Compound; Symmetry; System; Method; Remark; Result; experimental value
ReMoS2Se2; R3m; -; r²SCAN+rVV10; doubtful: it includes the strain energy of another functional's geometry; formation energy -0.56 eV/atom; -
AuCl (gold monochloride); P63mc; -; DFT-r2SCAN; without LO-TO splitting; highest-frequency Γ mode without LO–TO splitting 310 cm^-1; -
Si3C2Ge; P3m1; -; DFT-PBE; -; formation energy 0.06 eV/atom; -
BaNCTeCl; P21/m; +2.4% biaxial strain in the (100) plane; DFT-PBE; -; V/N 29.4 Å3/atom; -
HgZnTe2; R3m; -; PET-OMAD-S (machine-learned potential); without LO-TO splitting; highest-frequency Γ mode without LO–TO splitting 174 cm^-1; -
chalcopyrite magnesium silicon diphosphide; I-42d; -; AM05; -; theoretical lowest direct band-gap energy E_dir 1.184 eV; band gap = 2.2 eV
cubic sodium tantalum oxide; Pm-3m; +1% biaxial strain in the (001) plane; SevenNet-0 (machine-learned potential); -; lowest zone-center optical phonon frequency (negative if imaginary) -102.4 cm^-1; -
BaPbZr2O6; Amm2; -; DFT-PBE; -; formation energy -2.88 eV/atom; -
HfSnO4; P-4m2; -; DFT-PBEsol; without LO-TO splitting; highest-frequency Γ mode without LO–TO splitting 685 cm^-1; -
BiSbSe2I2; Pmn21; -1.5% biaxial strain in the (010) plane; PBE+D3(BJ); -; theoretical lowest direct band-gap energy E_dir 1.399 eV; -
BiCl3; Pm-3m; +2% biaxial strain in the (001) plane, other dimensions held; DFT-PBEsol; doubtful: the k-mesh, or the interpolation on it, may be too coarse; "one-third of the trace of the high-frequency dielectric tensor 5.039; n∞ (orientational average) 2.245"; -
MoTe2 (molybdenum(IV) telluride); -; two-dimensional crystal; SCAN; -; ionization energy 4.99 eV; -
Cr2VAs2I2; C2/m; -2% biaxial strain in the (001) plane; DFT-PBEsol; doubtful: the run may have ended in a false, metastable or unconverged electronic or spin state; "c lattice constant 6.727 Å; mass per unit volume 6.212 g/cm3; average nearest-neighbor distance 2.526 Å; shortest As–neighbor distance in the first coordination shell 2.429 Å; longest center-to-vertex distance in the As coordination polyhedron 2.497 Å"; -
MoCoSi; F-43m; on the lattice of HfCoSi; revPBE; doubtful; DOS spin polarization near EF 68.30 %; -
HfVTiN3; P-3m1; P-3m1 order with 33% unlike pairs; DFT-PBEsol; -; formation energy -1.66 eV/atom; -
Mn3Fe4Ni; C2/m; -; SevenNet-0 (machine-learned potential); doubtful: it relaxed to a cell whose proportions differ from the given one's by over 8%; formation energy 0.08 eV/atom; -
1T-hafnium(IV) selenide; P-3m1; -; PET-OMat-S+D3(BJ) (machine-learned potential); -; V/N 24.3 Å3/atom; -
MnZn6; Cmmm; -; PET-OMat-S (machine-learned potential); -; V/N 15.3 Å3/atom; -
NaIn3; Pm-3m; -; AM05; -; formation energy -0.09 eV/atom; -
WMo7N8; P3m1; -; DFT-r2SCAN; -; V/N 10.1 Å3/atom; -
PbGe3Se4; Pm; +1.5% biaxial strain in the (001) plane; GLLB-SC; -; me* 0.49 m_0; -
GeSi2N4; Cc; -3% biaxial strain in the (001) plane, other dimensions held; GFN1-xTB (tight binding); -; "strain energy per atom 28.66 meV atom⁻¹; mean in-plane stress (negative in compression) -14.99 GPa"; -
Sc2InGaO6; R3; -; DFT-PBE; -; Debye temperature from elastic wave velocities 537.9 K; -
wurtzite gallium(III) nitride; -; -; DFT-PBEsol; -; lowest zone-center optical phonon frequency (negative if imaginary) 136.1 cm^-1; -